Crystal, Space group, Case, Theory, Volume [Å³ per atom], measured
Ca2N, R-3m, at 3 GPa, DFT (PBE), 22.0, "Ca2N (R-3m) at ambient pressure: volume 24.02 Å³/atom (298 K, diffraction)"
MgZnSe2, R-3m, -1.2% uniaxial strain along [0001], MACE-MPA-0 (machine-learned potential), 19.9, -